Computed values

Formula; Space group; Method; Result; experiment
ZrSrSe3; Pnma; hybrid DFT (HSE06); theoretical smallest direct gap 0.75 eV; -
La7B2N9; P3; r2SCANh; "theoretical smallest direct gap 1.57 eV; density ρ 6.41 g cm⁻³; ΔE vs. competing phases 54 meV atom⁻¹"; -
HgBaGeSe4; Ama2; hybrid DFT (HSE06); theoretical smallest direct gap 2.12 eV; optical gap = 2.49 eV (at an unstated temperature)
YAgZn2Te4; P3m1; hybrid DFT (HSE06); theoretical smallest direct gap 1.98 eV; -
Ta3ScTl2O10; Cm; DFT (r2SCAN); theoretical smallest direct gap 3.08 eV; -
TaCoBa2O6; I4/mmm; DFT (r2SCAN); theoretical smallest direct gap 0.78 eV; -
cubic perovskite VCsF3; -; r2SCAN+U; theoretical smallest direct gap 3.73 eV; -
Be4ZnO5; I-4; r2SCANh; "theoretical smallest direct gap 6.71 eV; density ρ 3.96 g cm⁻³; ΔE vs. competing phases 60 meV atom⁻¹"; -
VLiI3; R3c; r2SCAN+rVV10; theoretical smallest direct gap 1.66 eV; -
MgO; Fm-3m; r2SCAN+U; theoretical smallest direct gap 5.68 eV; band gap = 7.7 eV (approximate)
ZrNI; P4/nmm; hybrid DFT (HSE06); theoretical smallest direct gap 2.75 eV; -
Cs2CoCl5; P4/mmm; r2SCAN+U+rVV10; theoretical smallest direct gap 0.81 eV; -
Co3F7; P-1; r2SCAN+U; theoretical smallest direct gap 1.52 eV; -
CrTlCs2F6; Fm-3m; DFT (r2SCAN); theoretical smallest direct gap 3.58 eV; -
ZrScTlS6; C2/m; hybrid DFT (HSE06); theoretical smallest direct gap 1.90 eV; -
KPF6; R-3; hybrid DFT (HSE06); theoretical smallest direct gap 10.08 eV; -
ZnRa2P2; Ibam; hybrid DFT (HSE06); theoretical smallest direct gap 1.45 eV; -
Ca2BN5; R-3m; hybrid DFT (HSE06); theoretical smallest direct gap 3.94 eV; -
CaLi4P2; R-3m; hybrid DFT (HSE06); theoretical smallest direct gap 2.80 eV; -
PtCs2As2; Cmcm; DFT-PBE; theoretical smallest direct gap 0.84 eV; -
CsMgBi; P4/nmm; HSEsol; "theoretical smallest direct gap 1.20 eV; density ρ 5.45 g cm⁻³; ΔE vs. competing phases -142 meV atom⁻¹"; -
PbHgSr2; Fm-3m; hybrid DFT (HSE06); theoretical smallest direct gap 0.34 eV; -
V2Mg2O5; C2/m; hybrid DFT (HSE06); theoretical smallest direct gap 1.99 eV; -
Cs3LaSb2; Ibam; hybrid DFT (HSE06); theoretical smallest direct gap 1.52 eV; -